Ba2CrF6 [Cmce] | PBEsol+U | net spin moment 0.44 μB/atom
Nb2GaC MAX phase [P63/mmc], (11-20) surface, 7.8 Å film | DFT-HSE06 | DOS within ~0.2 eV of E_F 0.454 states/eV per atom
Ag5Pt7 [P2/m], Zn_Ag (next to 5 Ag and 7 Pt), 1 in 10 | r2SCAN+D3(BJ) | substitutional energy -1.01 eV
Ba4Pd2Pt [I-42d], Al_Pt, 1 in 4 | DFT-HSE06 | DOS within ~0.4 eV of E_F 0.470 states/eV per atom
Co3Mo(100) [Pmmn], 8.0 Å film | MS0 (remark: doubtful) | net spin moment 0.68 μB/atom
Nb5PdRu6(001) [Immm], 19.1 Å film | DFT-r2SCAN | work function φ 4.59 eV
In2Ga4Te5Se [Cm] | DFT (LDA) | conduction-band effective mass 0.16 m_e
MgHfO3 [R-3] | WC | conduction-band effective mass 1.88 m_e
GdOs2Si2(100) [I4/mmm], 4.1 Å film | DFT-PBEsol | mean NN distance 2.513 angstrom | extent of the slab's atomic coordinates along the surface normal 2.811 angstrom | shortest interatomic distance d_min 2.447 angstrom
Hf3Fe2In [P4/mmm], neutral Hf-on-Fe antisite, 24-atom cell | DFT-PBEsol | DOS within ~0.4 eV of E_F 0.786 states/eV per atom
Ag2BiInSn [P3m1] | DFT-HSE06 (remark: doubtful: it includes the strain energy of another functional's geometry) | ΔE_f 0.06 eV/atom
Ag2GeS4Sr [I222], Cu_Ag, 1 in 8 | DFT-PBEsol | substitutional energy -0.09 eV
Rh2WO6 [P42/mnm], (001) surface, 13.5 Å film | DFT-r2SCAN | mean NN distance 1.925 angstrom | extent of the slab's atomic coordinates along the surface normal 11.92 angstrom | shortest interatomic distance d_min 1.809 angstrom
AgLa2Pd4Sb3 [C222], Sn_Sb (5-fold site), 1 in 9 | PET-MAD-S 1.6 (machine-learned potential) | substitutional energy 0.38 eV
La2Lu3O9Y [P3m1], Ba_Lu (site 2 of 3), 1 in 9 | optPBE-vdW | total spin magnetic moment of the cell 1 μ_B | largest atomic spin magnetic moment 0.138 μ_B
Al2Pd5Y [I4/mmm] | DFT-r2SCAN | unit cell dimension a 4.110 angstrom | c 14.87 angstrom | ρ 8.922 g/cc | mean NN distance 2.642 angstrom | shortest interatomic distance d_min 2.554 angstrom [experimental value: a = 4.121, c = 14.822 Å (tetragonal ZrNi2Al5-type, powder, X-ray diffraction)]
Hg3ZnS4, (010) film, about 8 Å thick (on the ordered crystal's own axes), with Se for the outermost S | DFT-PBEsol | theoretical band gap E_g 0.93 eV
AlY2(010) [Pnma], 5.1 Å film | DFT-r2SCAN | theoretical band gap E_g 0.00 eV
Zr5AlSb3 [P63/mcm], Hg substituting for Al, 1 in 4 | vdW-DF2 | DOS within ~0.4 eV of E_F 0.515 states/eV per atom
Ga3Rh2Sr2 [C2/m], Cu_Rh, 1 in 8 | DFT-r2SCAN | substitutional energy 1.14 eV
AlC2CsO6 [P-1] | DFT-HSE06 | theoretical band gap E_g 6.42 eV
Mo2S3Te3W [Cm] | PET-OMat-S+D3(BJ) (machine-learned potential) | atomic volume 20.4 A^3/atom
PtSiS, (100) film, about 9 Å thick, with Se for the outermost S | DFT-PBEsol | mean NN distance 2.246 angstrom | vertical distance between the top and bottom atoms 7.611 angstrom | distance from a substituent to the closest unsubstituted atom of the slab 2.361 angstrom
ScSe5 [Cmcm] | HSE06+D3(BJ) (remark: doubtful) | DOS within ~0.4 eV of E_F 0.211 states/eV per atom
Co3VZr2(10-10) [P63/mmc], 8.7 Å film | DFT-r2SCAN | mean NN distance 2.476 angstrom | extent of the slab's atomic coordinates along the surface normal 7.299 angstrom | shortest interatomic distance d_min 2.297 angstrom
CaInNSr(001) [Cmcm], 4.9 Å film | DFT-HSE06 (remark: doubtful) | theoretical band gap E_g 0.35 eV
Fr3LuS6Y2 [C2/m] | PET-MAD-S 1.6+D3(BJ) (machine-learned potential) | ΔE_f -2.13 eV/atom
CsI3V(10-10) [P63/mmc], 6.9 Å film | r2SCAN+D3(BJ)-ATM (remark: not the ground state) | theoretical band gap E_g 1.61 eV
AlTa3 [Pm-3n], Nb_Ta, 1 in 24 | DFT-PBEsol | substitutional energy -0.11 eV
Ga2Sn2Bi [P4/mbm] | DFT-r2SCAN | ΔE_f 0.19 eV/atom
LaPtSi2 [C2/c], Ge_Si (3-fold site), 1 in 16 | PET-OMat-S (machine-learned potential) | substitutional energy 0.01 eV
Al8PdTi2 [P4/mmm], Hf_Ti, 1 in 8 | DFT-HSE06 | substitutional energy -0.02 eV